Simulation summary

r2SCAN+rVV10 gives AgBiPCl (Pmn2₁) (uniaxially strained by +1.5% along [100]) a mean atomic volume of 23.6 Å³ per atom.
DFT-PBEsol predicts that InGa₅P₃As₃ (Cm) ((001) plane strained biaxially by -2.25%) has a mean atomic volume of 21.6 Å³ per atom.
MACE-MPA-0 (machine-learned potential) gives hcp Co (P6₃/mmc) a mean atomic volume of 10.9 Å³ per atom. Measurements on it find a volume of 11.07 Å³/atom (diffraction).
DFT-PBE gives a two-dimensional crystal of Ge₂SiP₃ a theoretical lowest direct band-gap energy E_dir of 1.782 eV.
PET-OMat-S (machine-learned potential) gives Ru₈CuAl₇ (I4/mmm) a GH of 96.81 GPa, a Young's modulus E in the Hill approximation of 249.5 GPa, a stiffness matrix element C11 of 346.7 GPa, a stiffness matrix element C12 of 88.88 GPa, a stiffness matrix element C13 of 154.6 GPa and a stiffness matrix element C33 of 282.2 GPa.
PBEsol+D3 gives SnGeSi2O8 (Cmm2) (-0.8% biaxial strain in the (100) plane) a hole conductivity effective mass (directional harmonic mean) of 1.381 m_0.
DFT-PBEsol predicts that Bi₂ScAlO₆ (P-6m2) has a theoretical lowest direct band-gap energy E_dir of 1.526 eV.
DFT-r2SCAN gives Ga₂Al₂AsSb₃ (Pm) (remark: doubtful: it includes the strain energy of another functional's geometry) a formation enthalpy of -0.27 eV per atom.
DFT (LDA) predicts that Ga₃AlAs₄ (Amm2) has a mean atomic volume of 22.2 Å³ per atom.
PBE+D3(BJ) predicts that rock-salt CsF (Fm-3m) has a me* of 0.42 m_0.
DFT-PBEsol gives NbMoNi₄Al₂ (P4/mmm) (under +3% shear between [001] and [100]) an avg. NN distance rNN of 2.504 Å, a shortest Mo nearest-neighbour distance of 2.509 Å and a longest Mo–neighbour distance in the first coordination sphere of 2.545 Å.
PET-OMat-S (machine-learned potential) gives AuNiSn2 (P3m1) (remark: without LO-TO splitting) a highest optical phonon frequency at Γ of 251 cm⁻¹.
MACE-MPA-0 (machine-learned potential) gives MnFeCoNi (P2/m) ((001) plane strained biaxially by -0.75%) a mean atomic volume of 11.1 Å³ per atom.
HSE06@PBE predicts that AsI₃ (R-3) (under uniaxial strain of +1.6% in the [1-100] direction, other dimensions fixed) has a theoretical band gap Eg of 2.83 eV. When unstrained AsI3 (R-3) is measured, the band gap is 2.08 eV (293 K, indirect, optical absorption).
DFT-PBE gives BaSrRuSnO₆ (I-4) a theoretical band gap Eg of 0.00 eV.
RPBE predicts that NaSbSTe (Pmm2) (at a pressure of 4 GPa) (remark: doubtful) has a N(E) within ~0.4 eV of EF of 0.211 states/eV per atom.